Cu1 Pt2 in C2/c by HSE12 => theoretical band gap 0.0 eV
orthorhombic ZnGeN$_{2}$ by HSE06 => theoretical band gap 3.3 eV; vs expt.: band gap 3.2 eV
Al1 Ga1 S2 Se1 in Cm, (100) plane strained biaxially by +1% by QSGW => theoretical band gap 3.9 eV
Ba1 Cu1 Ga1 Pd1 in R3m by HSE12s => theoretical band gap 0.0 eV
yuanjiangite (AuSn) by r2SCAN+rVV10 => theoretical band gap 0.0 eV; vs expt.: band gap 0 eV (B8_1, a metal, no gap)
Hg1 Nb1 Rh2 in I4/mmm by HSE12 => theoretical band gap 0.0 eV
Br1 Te1 Y1 in Pmmn, (001) plane strained biaxially by +2% by HSE06+D3 => theoretical band gap 2.2 eV
As4 In2 Sn1 Zn1 in I$\bar{4}$2m, cell parameters taken from ZnIn$_{2}$SnP$_{4}$ by PBEsol => theoretical band gap 0.2 eV
Cu1 Nb2 Ru1 in P4/mmm by HISS => theoretical band gap 0.0 eV
orthorhombic RuB$_{2}$, +1% equibiaxial strain in (010), other strain components zero by PBEsol => theoretical band gap 0.0 eV; vs expt.: unstrained RuB2 (orthorhombic layered, puckered boron honeycomb, Pmmn): band gap 0 eV (metallic, no gap)
Al1 Au1 Zr1 in P6$_{3}$/mmc, [11$\bar{2}$0] axis strained uniaxially by +3% by HSE06 => theoretical band gap 0.0 eV
Bi1 O5 P1 in C2/c by PBEsol => theoretical band gap 1.1 eV
Ge1 P4 Sn1 Zn2 in I$\bar{4}$ by SCAN => theoretical band gap 1.4 eV
V2MoTe6 in C2/m, -2.25% uniaxial strain along [010] by rVV10 => theoretical band gap 0.0 eV
Cd1 Co1 Ni1 Pb1 in F$\bar{4}$3m, cell parameters taken from CdRhNiPb by HSE06 => theoretical band gap 0.0 eV
Ge1 N2 Nb4 P1 in P$\bar{6}$m2 by WC => theoretical band gap 0.0 eV
Au2 Ba1 Sn2 in I4/mmm, +4.5% [110]/[001] shear strain by AM05 (remark: doubtful: it relaxed to a cell whose proportions differ from the given one's by over 8%) => theoretical band gap 0.0 eV
As1 Ca1 La1 Te1 in R3m by WC => theoretical band gap 0.7 eV
In2Al4P3As3 in P3m1 by HSEsol => theoretical band gap 2.0 eV
Mo1 Nb1 W4 in Amm2 by r2SCAN => theoretical band gap 0.0 eV
Fe1 S1 in P6$_{3}$/mmc by optPBE-vdW => theoretical band gap 0.0 eV; vs expt.: Fe1 S1 (phase not stated): band gap 0.1 eV
B3 AlAs by LC-ωPBE => theoretical band gap 6.2 eV; vs expt.: band gap 2.16 eV (298 K)
rock-salt NaF by HSE06 => theoretical band gap 8.6 eV; vs expt.: band gap 11.5 eV
P1 S1 Zr1 in P4/nmm by HSE06 => theoretical band gap 0.0 eV
3R beta-CuCNS in R3m by SCAN => theoretical band gap 2.4 eV; vs expt.: band gap 3.6 eV (beta, hexagonal (rhombohedral), powder, UV-visible absorption)
Ca2Sn2AsP in P4mm by HSE03 => theoretical band gap 0.0 eV
Al3 As6 Ga4 P1 in R3m, cell parameters taken from In$_{4}$Al$_{3}$PAs$_{6}$ by GW (G0W0 from r2SCAN) => theoretical band gap 1.1 eV
Al2WO6 in P-31m, -2.4% biaxial strain in the (0001) plane by AM05 => theoretical band gap 2.7 eV
Ti2TaGeSi5 in C2 by PBEsol => theoretical band gap 0.0 eV
ordered Zn$_{0.25}$Cd$_{0.75}$O$_{2}$ in R$\bar{3}$ by HSE06 => theoretical band gap 3.4 eV
C1 Ge4 Si3 in R3m by HSE06 => theoretical band gap 0.0 eV
ZnCdSn2O6 in R3 by HSE06 => theoretical band gap 2.7 eV